Calculated properties

monoclinic Na2CuFe3O8 (P2) was studied in r2SCAN, where its formation enthalpy equals -1.44 eV/atom.

Within r2SCAN+rVV10, rhombohedral Cu2PtCl6 (R-3) is found to have an energy above the convex hull of competing phases of 19 meV/atom.

Within PBE, tetragonal Hf5IrAu4 (P4/n) is found to have a volume per atom of 19.5 Å³/atom.

tetragonal Pb2Bi2O4Te (I4/mmm) was studied in HSE06, where its volume per atom equals 21.1 Å³/atom.

orthorhombic LuBS3 (Pna2_1) was studied in PBE, where its formation enthalpy equals -1.14 eV/atom.

monoclinic Na2BeCoO4 (Pc) was studied in r2SCAN, where its largest local moment equals 2.96 μ_B, its magnetic polarization J equals 0.00 T and its E(lowest non-FM order) − E(FM) equals -25 meV per magnetic atom.

Within r2SCAN, monoclinic YAlB2O6 (C2/c) is found to have a volume per atom of 8.6 Å³/atom.

Experiment gives CeIr2Ge2 (P4/nmm) a volume of 18.14 Å³/atom (diffraction). CeIr2Ge2 (P4/nmm) was studied in PBE, where its volume per atom equals 18.4 Å³/atom.

As measured, SrHfO3 (Pnma) has a formation enthalpy of -1784 kJ/mol (298 K, Kubaschewski's thermochemical tables). Within PBE0, rhombohedral strontium hafnium oxide (R-3c) is found to have a formation enthalpy of -3.47 eV/atom.

Experimentally, MnF2 (rutile, P42/mnm) has an ordered moment of 5 μB (for Mn). cubic manganous fluoride (Fd-3m) was studied in PBE, where its largest local moment equals 3.94 μ_B, its magnetic polarization J equals 0.00 T and its E(lowest non-FM order) − E(FM) equals -85 meV per magnetic atom.

monoclinic RbNaBe2F6 (C2/c) was studied in PBEsol, where its volume per atom equals 13.1 Å³/atom.

Within PBE, monoclinic YSc7Rh2 (Pc) is found to have a formation enthalpy of -0.41 eV/atom.

As measured, CsYCdSe3 (Cmcm) has an optical gap of 2.54 eV (for light along the 11.1 Å axis, at an unstated temperature, by optical absorption, on a single crystal) and a density of 5.114 g/cm³ (orthorhombic, 153 K, calculated from X-ray cell). orthorhombic CsYCdSe3 (Cmcm) was studied in HSEsol, where its calculated E_g^dir equals 3.07 eV, its density equals 5.13 g/cm3 and its energy above the convex hull of competing phases equals -5 meV/atom.

Within r2SCAN+rVV10, orthorhombic Rb4SrAs2 (Pnma) is found to have a volume per atom of 40.4 Å³/atom.

Within PBE, trigonal lutetium oxysulphide (P-3m1) is found to have a net spin moment of 0.00 μB/atom.

monoclinic Tl2Cd3PoTe3 (P2_1/m) was studied in r2SCAN+rVV10, where its density equals 7.20 g/cm3, its energy above the convex hull of competing phases equals 41 meV/atom and its atomization energy per atom equals 2.45 eV/atom.

tetragonal LiHgCl3 (I-4m2) was studied in DD-r2SCANH with spin-orbit coupling, where its calculated band gap E_g equals 4.27 eV.

Within HSE06, hexagonal SrAgAs (P6_3/mmc) is found to have a calculated band gap E_g of 0.43 eV.

tetragonal Fe3RhN4 (I-42m) was studied in r2SCAN, where its net spin moment equals 0.00 μB/atom.

Within HSE06, ErBi (Fm-3m) (remark: 4f levels left out) is found to have a calculated band gap E_g of 0.00 eV.

Within a Pourbaix diagram (r2SCAN+rVV10, with tabulated energies of ions and oxides), trigonal Bi2Th3O7Se2 (P-3m1) is found to have a max. dissolved or volatilized atom fraction (O and H not counted, pH 7, E = −0.7 to 0.7 V) of 29 %, a volume of oxygen-bearing solid products relative to the original volume at the maximum Pourbaix decomposition energy (pH 7, −0.7 to 0.7 V) of 0.5 and a max. ΔG_pbx (pH 7, −0.7 to 0.7 V) of 0.36 eV/atom.

V3O2F4 (C2) was studied in r2SCAN+rVV10, where its calculated band gap E_g equals 0.00 eV.

Within PBE, hexagonal FeNiGa (P6_3/mmc) is found to have a largest local moment of 2.49 μ_B, a magnetic polarization J of 0.83 T, an unsigned degree of spin polarisation at E_F of 58 % and an E(lowest non-FM order) − E(FM) of 26 meV per magnetic atom.

Within r2SCAN, BaAuPb (P-6m2) is found to have a volume per atom of 31.7 Å³/atom.

monoclinic FeReF7 (Cm) was studied in r2SCAN+U, where its calculated E_g^dir equals 1.01 eV.

LiMnO4 (Cmcm) was studied in HSE06, where its calculated band gap E_g equals 2.64 eV.

Within HSE06, orthorhombic RbKNb2O6 (Imm2) is found to have a formation enthalpy of -2.55 eV/atom.

Within PBE, monoclinic K2S3O10 (C2) is found to have a formation enthalpy of -1.50 eV/atom.

Pt2InSe3 (P-3m1) was studied in r2SCAN, where its density equals 9.46 g/cm3, its energy above the convex hull of competing phases equals 13 meV/atom, its atomization energy per atom equals 4.07 eV/atom and its DOS at E_F equals 0.23 per eV per atom.

Within r2SCAN, Y2Rh3Ga (R-3m) is found to have a net spin moment of 0.00 μB/atom.

Measurements on ScOCl (Pmmn) find a formation enthalpy of -957.3 kJ/mol, or -3.307 eV/atom (298 K). orthorhombic scandium oxide chloride (Pmmn) was studied in r2SCAN, where its formation enthalpy equals -3.27 eV/atom.

Within r2SCAN+U, triclinic Fe3AsO6 (P1) is found to have a calculated band gap E_g of 1.01 eV.